Computed values

[PBE+D3(BJ)] ReMoSe2S2 (P3m1): E_form = -0.55 eV per atom
[PBE+D3(BJ)] CdSnO2 (P4mm): E_form = -1.01 eV per atom
[DFT-LDA] Pb2SbVO6 (Amm2) (remark: doubtful: it includes the strain energy of another functional's geometry): E_form = -1.83 eV per atom
[GGA-PBEsol] WMoIr2Co4 (Amm2): E_form = -0.18 eV per atom
[GGA-PBEsol] LiNbO3 (P4/mbm): E_form = -2.58 eV per atom [observed: LiNbO3 (rhombohedral, R3c): formation enthalpy -1342 kJ/mol, or -2.782 eV/atom (powder, 298 K, oxide melt solution calorimetry with thermochemical cycle)]
[rVV10] HfGeNb2O8 (Pmm2): E_form = -2.58 eV per atom
[GGA-PBE] NaGaSeTe (P4/mmm): E_form = -0.35 eV per atom
[GGA-PBEsol] α-quartz GeO2: E_form = -1.63 eV per atom [observed: formation enthalpy -1.904 eV/atom (quartz type)]
[GGA-PBE] RuCo2NiSi8 (Cmmm) (remark: doubtful: it includes the strain energy of another functional's geometry): E_form = -0.39 eV per atom
[GGA-PBE] Mn3ZnN (Pm-3m) (remark: doubtful: it includes the strain energy of another functional's geometry): E_form = -0.15 eV per atom
[GGA-PBE] Mn4Co4Si3Ge (Pm): E_form = -0.38 eV per atom
[GGA-PBE] LiRuSn4 (I4/mcm): E_form = -0.25 eV per atom
[GGA-PBEsol] RuPdGeSi (Pmn21): E_form = -0.55 eV per atom
[GGA-PBE] NbSn2S6 (P-3m1) (remark: doubtful: it includes the strain energy of another functional's geometry): E_form = -0.51 eV per atom
[MACE-MPA-0 (machine-learned potential)] ScAlB2N4 (P1), P1 chemical order, 67% hetero-pairs (remark: doubtful: the cells may differ in a second way, such as a distortion that only some of them made, so their differences needn't come from the stated change): E_form = -1.30 eV per atom
[SevenNet-0 (machine-learned potential)] KBaTi2O6 (P4/mmm): E_form = -2.71 eV per atom
[r²SCAN] CuSnO2 (P4/nmm) (remark: doubtful: it includes the strain energy of another functional's geometry): E_form = -0.94 eV per atom
[rVV10] WMoTeSe3 (P1) (remark: doubtful: it relaxed to a cell whose proportions differ from the given one's by over 8%): E_form = -0.40 eV per atom
[LAK] PtNi4Si10 (R-3m) (remark: doubtful: it includes the strain energy of another functional's geometry): E_form = -0.19 eV per atom
[GGA-PBEsol] Co3NiSi4 (R3): E_form = -0.67 eV per atom
[DFT-LDA] antipolar orthorhombic HfO2 (remark: doubtful: it includes the strain energy of another functional's geometry): E_form = -3.89 eV per atom [observed: HfO2 (phase not stated): formation enthalpy -1113.7 kJ/mol]
[GGA-PBEsol] Hg6SeTe5 (Cm): E_form = -0.15 eV per atom
[PBE+U] SrFe5O8 (P4/m): E_form = -1.72 eV per atom
[MACE-MPA-0 (machine-learned potential)] NiGe (P63/mmc): E_form = -0.27 eV per atom